Calculated properties

At the r2SCAN+rVV10 level, Hg4 S2 Se1 Te1 [I-42m, no. 121] shows a pressure coefficient dω/dp of the highest optical phonon of 8.4 cm-1/GPa, a Grüneisen parameter γ$_{i}$ of the highest-wavenumber mode of 1.80, a min. Grüneisen γ (modes ≥ 50 cm-1) of 1.2 and a K of 54 GPa.
At the r2SCAN+rVV10 level, Cd$_{4}$TeSe$_{3}$ [Pmm2, orthorhombic] shows a pressure coefficient dω/dp of the highest optical phonon of 6.0 cm-1/GPa, a Grüneisen parameter γ$_{i}$ of the highest-wavenumber mode of 1.62, a min. Grüneisen γ (modes ≥ 50 cm-1) of -1.0 and a K of 51 GPa.
At the r2SCAN meta-GGA level, h-YInO$_{3}$ shows a pressure coefficient dω/dp of the highest optical phonon of 5.2 cm-1/GPa, a Grüneisen parameter γ$_{i}$ of the highest-wavenumber mode of 1.29, a min. Grüneisen γ (modes ≥ 50 cm-1) of -0.4 and a K of 158 GPa.
According to r2SCAN meta-GGA, perovskite Ti$_{3}$AlN (remark: In frozen waves, with the same functional and other k-points, the mode nearest to the one at 118 cm⁻¹ lies at 137, so that frequency is doubtful) has a pressure coefficient dω/dp of the highest optical phonon of 6.9 cm-1/GPa, a Grüneisen parameter γ$_{i}$ of the highest-wavenumber mode of 1.86, a min. Grüneisen γ (modes ≥ 50 cm-1) of 1.17 and a K of 173 GPa.
According to r2SCAN meta-GGA, YP$_{5}$ [P2$_{1}$/m, monoclinic] has a pressure coefficient dω/dp of the highest optical phonon of 4.8 cm-1/GPa, a Grüneisen parameter γ$_{i}$ of the highest-wavenumber mode of 0.64, a min. Grüneisen γ (modes ≥ 50 cm-1) of 0.1 and a K of 67 GPa.
At the r2SCAN+rVV10 level, Ba$_{2}$ZrSe$_{2}$S$_{2}$ [I4/mmm, tetragonal] shows a pressure coefficient dω/dp of the highest optical phonon of 13.1 cm-1/GPa, a Grüneisen parameter γ$_{i}$ of the highest-wavenumber mode of 2.17, a min. Grüneisen γ (modes ≥ 50 cm-1) of 0.5 and a K of 58 GPa.
According to r2SCAN+rVV10, Hg$_{4}$Te$_{3}$S [P$\bar{4}$m2, tetragonal] has a pressure coefficient dω/dp of the highest optical phonon of 6.3 cm-1/GPa, a Grüneisen parameter γ$_{i}$ of the highest-wavenumber mode of 1.38, a min. Grüneisen γ (modes ≥ 50 cm-1) of 1.3 and a K of 47 GPa.
At the r2SCAN meta-GGA level, Sc$_{2}$Al [P6$_{3}$/mmc, hexagonal] shows a pressure coefficient dω/dp of the highest optical phonon of 5.7 cm-1/GPa, a Grüneisen parameter γ$_{i}$ of the highest-wavenumber mode of 1.35, a min. Grüneisen γ (modes ≥ 50 cm-1) of -0.2 and a K of 73 GPa.
At the r2SCAN meta-GGA level, Hf$_{3}$SiO$_{8}$ [I$\bar{4}$2m, tetragonal] shows a pressure coefficient dω/dp of the highest optical phonon of 3.6 cm-1/GPa, a Grüneisen parameter γ$_{i}$ of the highest-wavenumber mode of 0.99, a min. Grüneisen γ (modes ≥ 50 cm-1) of -0.28 and a K of 238 GPa.
Experimentally, MoB2 (P6/mmm) has a bulk modulus of 317 GPa (powder, synchrotron XRD in a diamond anvil cell to 32.1 GPa). At the r2SCAN meta-GGA level, α-MoB$_{2}$ shows a pressure coefficient dω/dp of the highest optical phonon of 3.5 cm-1/GPa, a Grüneisen parameter γ$_{i}$ of the highest-wavenumber mode of 1.27, a min. Grüneisen γ (modes ≥ 50 cm-1) of 1.18 and a K of 310 GPa.
At the r2SCAN meta-GGA level, PdAl$_{2}$ [Fm$\bar{3}$m, cubic] shows a pressure coefficient dω/dp of the highest optical phonon of 4.7 cm-1/GPa, a Grüneisen parameter γ$_{i}$ of the highest-wavenumber mode of 2.02, a min. Grüneisen γ (modes ≥ 50 cm-1) of 2.02 and a K of 120 GPa.
At the r2SCAN meta-GGA level, hexagonal LiZnSb [P63mc] shows a pressure coefficient dω/dp of the highest optical phonon of 5.7 cm-1/GPa, a Grüneisen parameter γ$_{i}$ of the highest-wavenumber mode of 1.12, a min. Grüneisen γ (modes ≥ 50 cm-1) of 0.5 and a K of 51 GPa.
As measured, CaSiO3 (perovskite, Pm-3m) has a bulk modulus of 232 GPa (298 K, isothermal). According to r2SCAN meta-GGA, wollastonite (CaSiO$_{3}$) [P$\bar{1}$, triclinic] has a pressure coefficient dω/dp of the highest optical phonon of 6.3 cm-1/GPa, a Grüneisen parameter γ$_{i}$ of the highest-wavenumber mode of 0.60, a min. Grüneisen γ (modes ≥ 50 cm-1) of -2.9 and a K of 101 GPa.
At the r2SCAN+rVV10 level, NiAs-type ScTe [P63/mmc] shows a pressure coefficient dω/dp of the highest optical phonon of 7.3 cm-1/GPa, a Grüneisen parameter γ$_{i}$ of the highest-wavenumber mode of 2.26, a min. Grüneisen γ (modes ≥ 50 cm-1) of 1.4 and a K of 68 GPa.
At the r2SCAN+U level, BaCr$_{2}$(P$_{2}$O$_{7}$)$_{2}$ [P$\bar{1}$, triclinic] shows a pressure coefficient dω/dp of the highest optical phonon of 2.4 cm-1/GPa, a Grüneisen parameter γ$_{i}$ of the highest-wavenumber mode of 0.12, a min. Grüneisen γ (modes ≥ 50 cm-1) of 0.12 and a K of 60 GPa.
At the r2SCAN+rVV10 level, Cu2HgSnTe3S [Cm, monoclinic] shows a pressure coefficient dω/dp of the highest optical phonon of 8.0 cm-1/GPa, a Grüneisen parameter γ$_{i}$ of the highest-wavenumber mode of 1.50, a min. Grüneisen γ (modes ≥ 50 cm-1) of -0.6 and a K of 56 GPa.
At the r2SCAN meta-GGA level, Li3CeSb2 [P-3m1] shows a pressure coefficient dω/dp of the highest optical phonon of 11.1 cm-1/GPa, a Grüneisen parameter γ$_{i}$ of the highest-wavenumber mode of 1.29, a min. Grüneisen γ (modes ≥ 50 cm-1) of 1.1 and a K of 43 GPa.
At the r2SCAN meta-GGA level, Ruddlesden-Popper Ba$_{2}$SnO$_{4}$ [I4/mmm, tetragonal] shows a pressure coefficient dω/dp of the highest optical phonon of 12.2 cm-1/GPa, a Grüneisen parameter γ$_{i}$ of the highest-wavenumber mode of 2.22, a min. Grüneisen γ (modes ≥ 50 cm-1) of 0.19 and a K of 110 GPa.
According to r2SCAN meta-GGA, Ba7Al13 [P-3m1] (remark: In frozen waves, with the same functional and other k-points, the mode nearest to the one at 6i cm⁻¹ lies at 21i, so that frequency is doubtful) has a pressure coefficient dω/dp of the highest optical phonon of 10.0 cm-1/GPa, a Grüneisen parameter γ$_{i}$ of the highest-wavenumber mode of 1.26, a min. Grüneisen γ (modes ≥ 50 cm-1) of 0.8 and a K of 39 GPa.
According to r2SCAN meta-GGA, MgZn$_{4}$Se$_{5}$ [P3m1, trigonal] has a pressure coefficient dω/dp of the highest optical phonon of 7.2 cm-1/GPa, a Grüneisen parameter γ$_{i}$ of the highest-wavenumber mode of 1.30, a min. Grüneisen γ (modes ≥ 50 cm-1) of -1.6 and a K of 61 GPa.
At the r2SCAN meta-GGA level, Ni3Si [Pm-3m] shows a pressure coefficient dω/dp of the highest optical phonon of 3.1 cm-1/GPa, a Grüneisen parameter γ$_{i}$ of the highest-wavenumber mode of 2.21, a min. Grüneisen γ (modes ≥ 50 cm-1) of 2.21 and a K of 241 GPa.
At the r2SCAN+U level, BaNd$_{2}$Mn$_{2}$O$_{7}$ [I4/mmm, tetragonal] shows a pressure coefficient dω/dp of the highest optical phonon of 8.0 cm-1/GPa, a Grüneisen parameter γ$_{i}$ of the highest-wavenumber mode of 2.10, a min. Grüneisen γ (modes ≥ 50 cm-1) of 0.78 and a K of 158 GPa.
At the r2SCAN+rVV10 level, Rb2PdI6 [Fm-3m] shows a pressure coefficient dω/dp of the highest optical phonon of 4.8 cm-1/GPa, a Grüneisen parameter γ$_{i}$ of the highest-wavenumber mode of 0.39, a min. Grüneisen γ (modes ≥ 50 cm-1) of 0.3 and a K of 16 GPa.
When MgFe2O4 (Fd-3m) is measured, the bulk modulus is 170.5 GPa (spinel, 300 K, powder XRD equation of state). According to r2SCAN+U, MgFe2O4 [Fd-3m] has a pressure coefficient dω/dp of the highest optical phonon of 4.8 cm-1/GPa, a Grüneisen parameter γ$_{i}$ of the highest-wavenumber mode of 1.27, a min. Grüneisen γ (modes ≥ 50 cm-1) of 0.0 and a K of 174 GPa.